Simulation summary

orthorhombic MgPb4Zn2Te7 (Imm2)
functional: MACE-MPA-0 (machine-learned potential)
V/N: 40.5 Å³/atom

rhombohedral In7GaAs5Sb3 (R3m)
functional: PET-MAD-S 1.6 (machine-learned potential)
V/N: 30.0 Å³/atom

orthorhombic Cu2SnS3 (Immm)
functional: SevenNet-l3i5 (machine-learned potential)
V/N: 17.0 Å³/atom
lab value: Cu2SnS3 (Cc): volume 20.06 Å³/atom (293 K, diffraction)

rhombohedral Se (R-3), at 1.5 GPa
functional: vdW-DF3-opt2
V/N: 24.2 Å³/atom
lab value: Se (R-3) at ambient pressure: volume 27.51 Å³/atom (diffraction)

orthorhombic Hf3MoC3N (Amm2)
functional: BEEF-vdW
V/N: 11.8 Å³/atom

ZnIrF6 (P-31c)
functional: HSE06
V/N: 12.8 Å³/atom

tetragonal Ru3Ni (P4/mmm)
functional: r²SCAN
V/N: 12.9 Å³/atom

LaTlInYSe4 (P2/m)
functional: TM
V/N: 29.5 Å³/atom

orthorhombic PbHg2SnS4 (Pmmm)
functional: optPBE-vdW
V/N: 24.1 Å³/atom

tetragonal TiMoCu4Ag2 (P-4m2)
functional: SevenNet-0 (machine-learned potential)
V/N: 14.5 Å³/atom

monoclinic Pd8Sn3 (C2/m)
functional: r²SCAN
V/N: 16.2 Å³/atom

ScZr2Rh4Zn (R-3m)
functional: PBEsol
V/N: 16.0 Å³/atom

hexagonal NbMoIr6 (P-6m2), +0.8% [1-100] uniaxial strain
functional: PBEsol
V/N: 14.5 Å³/atom

tetragonal ZrRh2Cu (I4/mmm)
functional: SevenNet-0 (machine-learned potential)
V/N: 15.4 Å³/atom

tetragonal Rb2TiWN4 (I-4)
functional: MACE-MPA-0 (machine-learned potential)
V/N: 19.1 Å³/atom

trigonal Ga5AlN3P3 (P3m1)
functional: PBEsol
V/N: 15.4 Å³/atom